Computed values

C4H10N2O4 in P21/c was studied in rVV10, where its V/N equals 8 Å³ per atom. As measured, it has a volume of 7.88 Å³/atom (295 K, diffraction).
MnAl in Pm-3m (-1.5% uniaxial strain along [111]) was studied in CHGNet 0.3.0 (machine-learned potential), where its V/N equals 13 Å³ per atom.
YPS in P2₁/m (biaxially strained by +2% in the (001) plane) was studied in PET-OMat-S+D3(BJ) (machine-learned potential), where its V/N equals 13 Å³ per atom. Experimentally, unstrained Y2Si2O7 (P21/m) has a volume of 12.79 Å³/atom (diffraction).
Within r2SCAN, Ir₅Mo in Cmmm is found to have a V/N of 14 Å³ per atom.